Calculated properties

We ran HSE06 on GaIrSc in P-6m2 and found that its density of states within about 0.2 eV of the Fermi level is 0.355 states/eV per atom, its mean Fermi velocity is 6.618 10⁵ m/s, its shear modulus (Hill average) is 54.64 GPa, its Young's modulus (Hill average) is 146.6 GPa, its elastic constant C11 is 296.5 GPa and its elastic constant C12 is 185.5 GPa.
When Al4TiY in F-43m is calculated with r2SCAN, the density is 3.752 g/cm³, the mean distance to the nearest neighbour is 2.823 Å, the lattice constant a is 7.567 Å and the mean distance from the Ti site to its 16 nearest neighbours is 3.171 Å.
When Al2Te3 in Cc is calculated with PBEsol, the lowest optical phonon at the zone centre (negative if imaginary) is 40.79 cm⁻¹, the mean electronic relative permittivity is 8.775 and the long-wavelength refractive index (mean over directions) is 2.962.
When ScRbS2 in P63/mmc is calculated with revTPSS, the theoretical band gap is 1.91 eV.
We ran HSE06 on Cu4ScMg in F-43m (remark: without LO-TO splitting) and found that its top optical phonon is 283 cm-1.
When Cu2O3 in Fdd2 is calculated with PBE0 (remark: doubtful), the theoretical smallest direct gap is 2.188 eV.
We ran WC on Ga5PBi2Sb2 in R3m and found that its density of states within about 0.2 eV of the Fermi level is 0.079 states/eV per atom.
We ran LDA on VSe in P63/mmc (remark: not the ground state) and found that its density of states within about 0.2 eV of the Fermi level is 1.131 states/eV per atom, its mean Fermi velocity is 2.231 10⁵ m/s, its spin polarisation near the Fermi level is 38.44 % and its largest spin moment on one atom is 1.883 μB.
When BiNbLi2O6 in R-3 is calculated with r2SCAN, the mean electron mass is 0.63 m_e.
We ran PET-MAD-S 1.6 (machine-learned potential) on ω-Ti (remark: without LO-TO splitting) and found that its top optical phonon is 217 cm-1.
When SnMgCa in P4/nmm is calculated with r²SCAN+SOC, the volume is 27.5 Å³/atom. Experiment gives SnMgCa (Pnma) a volume of 26.68 Å³/atom (diffraction).
When Cd4RbP2As in R-3m ((0001)-plane biaxial strain: +1.5%) is calculated with r2SCAN, the volume is 26.5 Å³/atom.